{"formula": "Heusler MnCo2Sb", "sg": "Fm-3m", "xc": "HSE", "mean atomic volume [Å³ per atom]": 13.4}
{"formula": "RuSn2", "sg": "No. 140", "xc": "PET-OMat-S (machine-learned potential)", "ΔH_f [eV/atom]": -0.13}
{"formula": "Mg4SeTe3", "sg": "I-42m", "xc": "rMGGAC", "computed VBM–CBM gap [eV]": 3.52}
{"formula": "Na2GeSeTe", "sg": "No. 11", "xc": "vdW-DF-cx", "remark": "doubtful", "harmonic average of the effective mass of holes over crystal directions [m₀]": 0.343}
{"formula": "Cu2PtNi", "sg": "No. 47", "xc": "r²SCAN", "mean atomic volume [Å³ per atom]": 12.3}
{"formula": "Cu3Al5", "sg": "Fmm2", "xc": "HSE", "remark": "doubtful: it includes the strain energy of another functional's geometry", "ΔH_f [eV/atom]": -0.08}
{"formula": "cadmium nitride", "sg": "No. 12", "xc": "optPBE-vdW", "density of states N(E) averaged over approximately E_F ± 0.4 eV [states/eV per atom]": 0.092}
{"formula": "NaRb2TlF6", "sg": "R-3", "case": "-2.25% biaxial strain in the (0001) plane, other dimensions held", "xc": "GGA-PBEsol", "min. optical phonon freq. at Γ (imag. as negative) [cm-1]": -36.81, "⟨ε_∞⟩": 2.344, "long-wavelength refractive index n_∞ averaged over polarisation directions": 1.531, "n_e − n_o": -0.002}
{"formula": "Cd2ZnSe3", "sg": "Cc", "xc": "PET-OMat-S+D3(BJ) (machine-learned potential)", "Γ-point frequency of the computational cell's topmost phonon branch [cm-1]": 212.6}
{"formula": "Si5C", "sg": "No. 156", "case": "ε_biax = +1.6% in the (0001) plane, all other strains zero", "xc": "LDA", "density of states N(E) averaged over approximately E_F ± 0.2 eV [states/eV per atom]": 0.121, "E_strain [meV/atom]": 5.468, "average in-plane stress (tensile positive) [GPa]": 3.390}
{"formula": "lithium hydrogen sulfide", "sg": "No. 40", "case": "in the LiHSe lattice", "xc": "GGA-PBEsol", "computed VBM–CBM gap [eV]": 3.32}
{"formula": "Ag3C3N3Te2S", "sg": "No. 8", "xc": "HSE", "ΔH_f [eV/atom]": 0.29}
{"formula": "Sc2C3N6", "sg": "No. 12", "xc": "r²SCAN", "remark": "without LO-TO splitting", "highest phonon wavenumber at q = 0 (without LO–TO splitting) [cm-1]": 2105}
{"formula": "barium triselenide", "sg": "No. 113", "case": "in the BaTe3 lattice", "xc": "r²SCAN", "computed VBM–CBM gap [eV]": 1.18, "lab value": "unstrained BaSe3 (P-421m): band gap 1.6 eV (powder, optical absorption edge)"}
{"formula": "NaAuS2", "sg": "No. 12", "xc": "GGA-PBEsol", "mean atomic volume [Å³ per atom]": 22.6}
{"formula": "Ba2BeN2", "sg": "No. 139", "case": "+0.75% axial strain in the [100] direction", "xc": "PBEsol+D3(BJ)", "E_strain [meV/atom]": 0.298, "uniaxial stress (+ tensile, − compressive) [GPa]": 0.665}